First-principles data

r²SCAN+U run on VSiO3 in R-3 finished: mass density = 4.61 g/cc, signed distance to the hull of all other phases (positive above) = 110 meV per atom
r²SCAN+rVV10 run on In2Zn2S5 in P63mc finished: mass density = 4.41 g/cc, signed distance to the hull of all other phases (positive above) = 85 meV per atom, cohesive energy = 3.45 eV atom⁻¹
r²SCAN run on Mg2Ca2As2O in I4/mmm finished: E_f = -1.75 eV atom⁻¹
r²SCAN run on InAu2Ag2(010) in C2/c finished: E_vac − EF = 4.53 eV
r²SCAN run on Au5Pt4(301) in I4/mmm finished: E_vac − EF = 5.54 eV
r²SCAN run on Au2Pd5 in C2/c finished: maximum magnetic moment on an individual atom = 0.28 Bohr magnetons, Js = 0.14 T, magnitude of the spin polarisation P at the Fermi energy = 68 %, energy of the lowest non-ferromagnetic order relative to the ferromagnetic state = 7 meV per magnetic atom
r²SCAN run on CdAg2SiSeS3 in Cm finished: bulk modulus K = 59 GPa
r²SCAN run on C15 Zn2Mg finished: average volume per atom = 16.1 A^3/atom; vs observed: Zn2Mg (P63/mmc): volume 16.23 Å³/atom (diffraction)
r²SCAN run on 4H-cadmium telluride finished: net magnetic moment μ = 0.00 μ_B/atom
Boltzmann equation in r²SCAN run on natroxalate (sodium oxalate) finished: ratio of coherence conductivity κc to total lattice thermal conductivity κL at 300 K (BTE with the r2SCAN functional) = 23.06 %, ratio of maximum to minimum directional lattice thermal conductivity at 300 K from the Boltzmann transport equation with the r2SCAN functional = 1.28, lattice thermal conductivity along the least conductive direction at 300 K (BTE, r2SCAN) = 1.51 W/m-K, mean relative phonon linewidth at 300 K (BTE, r2SCAN) = 7.13 %, directionally averaged lattice contribution to the thermal conductivity at 300 K (DFT, r2SCAN) = 1.7 W/m-K
r²SCAN run on Mg2TeO5(010) in Cmcm finished: surface energy γ = 0.90 J m-2
r²SCAN+rVV10 run on CsBSe3 in P21/c finished: mass density = 4.48 g/cc, signed distance to the hull of all other phases (positive above) = -11 meV per atom, cohesive energy = 3.73 eV atom⁻¹
Meep, on r²SCAN+rVV10 run on ScTe5 in Cmcm finished: extinction ratio of the wire-grid polariser at a wavelength of 365 nm = 21.0 dB, pass-axis transmittance of the wire grid at 365 nm = 67 %
HSE06+D3 run on ordered Hg0.8Zn0.2Se in R3m finished: calculated minimum vertical gap between the valence and conduction bands = 0.16 eV, calculated band-gap energy (incl. SOC) = 0.00 eV, mass density = 7.79 g/cc, signed distance to the hull of all other phases (positive above) = 20 meV per atom
r²SCAN run on Al3Pt4Pr2(101) in Cmce finished: surface energy γ = 1.31 J m-2
HSE06 run on Al2GaP3 in Cc finished: calculated minimum vertical gap between the valence and conduction bands = 2.63 eV, calculated band-gap energy (incl. SOC) = 2.26 eV, mass density = 2.93 g/cc, signed distance to the hull of all other phases (positive above) = 3 meV per atom